| Formula | Symmetry | Case | Method | Remark | Average electron effective mass [mₑ] | experiment |
|---|---|---|---|---|---|---|
| Cd<sub>2</sub>Mg<sub>2</sub>SeTe<sub>3</sub> | Pmm2, #25 | - | PBE | - | 0.12 | - |
| Mo<sub>2</sub>S<sub>3</sub>Se | P3m1, #156 | - | LDA | - | 0.55 | - |
| WMoSe<sub>2</sub>S<sub>2</sub> | P3m1, #156 | 4/4 SL | PBE+D3(BJ) | - | 0.63 | - |
| SrPbBiTaO<sub>6</sub> | Cm, #8 | 1/1 SL | r²SCAN | - | 0.85 | - |
| GeSi<sub>2</sub>C<sub>3</sub> | P6<sub>3</sub>mc, #186 | - | PBEsol | - | 0.44 | - |
| Mg<sub>3</sub>AsP | P3m1, #156 | 1/1 SL | PBEsol | - | 0.32 | - |
| chalcopyrite AgAlS<sub>2</sub> | - | - | PBEsol | - | 0.21 | - |
| Ge<sub>2</sub>N<sub>2</sub>O | Cmc2<sub>1</sub>, #36 | - | PBE | - | 0.32 | - |
| LiBiO<sub>3</sub> | R-3c, #167 | - | PBE | - | 0.53 | - |
| KNbO<sub>3</sub> | P4mm, #99 | - | PBE | doubtful | 0.42 | - |
| sinoite (Si<sub>2</sub>N<sub>2</sub>O) | - | - | LDA | - | 0.48 | - |
| TiSi<sub>2</sub>C<sub>3</sub> | P6<sub>3</sub>mc, #186 | - | PBEsol | - | 0.91 | - |
| ZnSiS3 | Cc | - | PBEsol | doubtful | 0.48 | - |
| ScInGaAlO<sub>6</sub> | R3, #146 | 1/1 SL | vdW-DF-cx | - | 0.35 | - |
| SnGeSeS | Pm | 2 + 2 superlattice | rev-vdW-DF2 | doubtful | 0.27 | - |
| InGaP<sub>2</sub> | Pca2<sub>1</sub>, #29 | 2/2 SL | PBE | - | 0.07 | InGaP2 (alloy, F-43m): electron mass = 0.092 m_e (film, optically detected cyclotron resonance) |
| HfTiSi<sub>2</sub>O<sub>8</sub> | Cmmm, #65 | 1/1 SL | r²SCAN | - | 0.85 | - |
| Cs<sub>2</sub>V<sub>2</sub>I<sub>3</sub>Br<sub>3</sub> | P-6m2, #187 | 1/1 SL | RPBE | - | 2.08 | - |
| Ba<sub>2</sub>TeSe | P4/nmm, #129 | 4/4 SL | PBEsol | doubtful | 0.35 | - |
| CsRbSnCl6 | F-43m | 1 + 1 superlattice | r²SCAN | - | 0.54 | - |
| AlInB<sub>2</sub>N<sub>4</sub> | P3m1, #156 | 1/1 SL | PBEsol | - | 0.48 | - |
| Cd2SeSO8 | C2/m | 2/2 superlattice | PBE | - | 0.44 | - |
| 2H-CuScO<sub>2</sub> | P6<sub>3</sub>/mmc, #194 | - | PBEsol | - | 0.99 | - |
| NaAgIn<sub>2</sub>Se<sub>4</sub> | I-4, #82 | 1/1 SL | PBEsol | - | 0.09 | - |
| Ge<sub>4</sub>S<sub>2</sub>TeSe | Pm, #6 | 1/1 SL | r²SCAN | doubtful | 0.33 | - |
| SiGeTeS3 | P2 | 2 + 2 superlattice | PBE | - | 0.81 | - |
| LiScS2 | P-6m2 | - | PBEsol | doubtful | 1.00 | - |
| NaLiBi2Te4 | Pmma | 2 + 2 superlattice | AM05 | doubtful: the gap is so narrow that the bands may be inverted | 0.06 | - |
| hydrophilite (CaCl<sub>2</sub>) | - | - | LDA | - | 0.84 | - |
| AlGaN<sub>2</sub> | P-4m2, #115 | 3/3 SL | PBEsol+D3(BJ) | - | 0.25 | - |
| CsRbSn<sub>2</sub>Br<sub>6</sub> | P4/mmm, #123 | 2/2 SL | LDA | doubtful: the gap is so narrow that the bands may be inverted | 0.07 | - |
| beta-cristobalite SiO<sub>2</sub> | Fd-3m, #227 | - | PBEsol | - | 0.59 | SiO2 (amorphous): electron mass = 0.5 m_e (film, tunnelling effective mass, thermally grown thin oxide, Fowler-Nordheim tunnelling) |